- ordered In0.4Al0.6P0.6As0.4(010) surface [Cm], 4.0 Å thick film: SOGGA electron affinity χ 3.6 eV
- Ce2S3, thin (001)-oriented layer, around 8 angstroms thick, outermost sulfur swapped out for tellurium: DFT-r2SCAN electron affinity χ 4.2 eV
- YbOBr [P4/nmm], nanosheet, thickness of 2 layers: sX-LDA (remark: 4f levels left out) electron affinity χ 2.6 eV
- Sr2CaBN3(110) surface [P4/mmm], 13.0 Å thick film: SCAN+rVV10 electron affinity χ 1.5 eV
- Pd2GeO6 [C2/m], nanosheet, thickness of 3 layers: r²SCAN+D3(BJ) electron affinity χ 6.5 eV
- CdHg2SeO6(100) surface [P-1], 11.9 Å thick film: DFT-r2SCAN electron affinity χ 5.4 eV
- BeCN2, thin (100)-oriented layer, around 9 Å in thickness, indices relative to the ordered structure's axes, outermost C exchanged for Ge: DFT-HSE06 electron affinity χ 3.9 eV
- Ag5Te2Se(110) surface [C2/c], 8.7 Å thick film: HSE03 electron affinity χ 5.4 eV
- SnS(100) surface [I4/m], 5.5 Å thick film: DFT-HSE06 electron affinity χ 3.5 eV; vs experiment: SnS (orthorhombic (GeS-type, Pnma)): electron affinity = 3.78 eV ((100) face, photoemission plus optical absorption)
- PbCdOCl2(010) surface [P2_1/c], 12.0 Å thick film: r²SCAN+rVV10 electron affinity χ 3.3 eV
- RbCaSb, thin (100)-oriented layer, around 11 angstroms thick, outermost calcium swapped out for magnesium: DFT-PBEsol electron affinity χ 2.8 eV
- CaO [P63/mmc], (10-10) surface, 10.3 Å film: DFT-r2SCAN electron affinity χ 1.1 eV; vs experiment: CaO (Fm-3m): electron affinity = 0.8 eV (approximate)
- Na2PtI6 [R-3], sheet, 1 layer: rev-vdW-DF2 electron affinity χ 5.0 eV
- CeS2(100) surface [P4/nmm], 16.0 Å thick film: BEEF-vdW electron affinity χ 6.4 eV
- HgBiAs, (11-20) film, about 8 Å thick: DFT-r2SCAN electron affinity χ 3.7 eV
- As2Se3, nanosheet: mBEEF electron affinity χ 4.8 eV
- ordered AlP0.6As0.4(100) surface [C2], 17.6 Å thick film: DFT-PBEsol electron affinity χ 4.7 eV
- TiSiO4(100) surface [P-42_1m], 6.6 Å thick film: DFT-PBEsol electron affinity χ 5.5 eV
- CdS(11-20) surface [R3m], 8.2 Å thick film: N12-SX electron affinity χ 3.7 eV; vs experiment: CdS (P63mc): electron affinity = 4.5 eV (n-type)
- Cu2SnSSe2(110) surface [Cmc2_1], 17.6 Å thick film: HISS electron affinity χ 4.8 eV
- Li2MnTeO6 [C2], (100) surface, 7.1 Å film: DFT-r2SCAN electron affinity χ 5.7 eV
- HfO2, (110) film, about 11 Å thick: DFT-r2SCAN electron affinity χ 1.5 eV
- ordered AlP0.5As0.5(100) surface [Pmn2_1], 7.9 Å thick film: DFT-PBEsol electron affinity χ 4.0 eV
- In2Po5 [C2/m], nanosheet, thickness of 2 layers: HSE06+D3 electron affinity χ 3.8 eV
- La2Se3(110) surface [P2_1/m], 11.3 Å thick film: DFT-HSE06 electron affinity χ 4.0 eV
- BiSbS2I2 [Pmn2_1], nanosheet, thickness 1 layer: rev-vdW-DF2 electron affinity χ 4.2 eV
- Sr2In2O5, thin (100)-oriented layer, around 14 Å in thickness, indices relative to the ordered structure's axes, outermost Sr exchanged for Pb: TASK electron affinity χ 1.7 eV
- FrRuF6(11-20) surface [R-3m], 12.2 Å thick film: DFT-PBEsol electron affinity χ 6.4 eV
- YCuS2(001) surface [P2_12_12_1], 12.4 Å thick film: DFT-r2SCAN electron affinity χ 4.2 eV
- InGa5TeSe5, neutral Se vacancy (site 1 of 5) in a sheet, 36-atom cell: DFT-PBEsol (remark: doubtful) electron affinity χ 4.6 eV
- BaSF(100) surface [C2/m], 11.7 Å thick film: DFT (LDA) electron affinity χ 1.5 eV
- double perovskite La2ZnTiO6(010) surface, 8.4 Å thick film: DFT-r2SCAN electron affinity χ 2.6 eV